Calculated properties

Experimentally, HfS2 (1T octahedral layered, P-3m1) at ambient pressure has a band gap of 1.96 eV. 1T-hafnium disulfide (at 6 GPa) was studied in LDA, where its calculated band gap equals 0.00 eV.

Within r²SCAN+D4, TeP2O6F2 (P-3) ((0001) plane strained biaxially by +1%, remaining dimensions unchanged) is found to have a calculated band gap of 4.23 eV.

TaCuGaAl (Pmmm) was studied in HSE12s, where its calculated band gap equals 0.00 eV.

Ag2CaGe2 (I4/mmm) (in the CaNi2Ge2 lattice) was studied in HISS, where its calculated band gap equals 0.00 eV.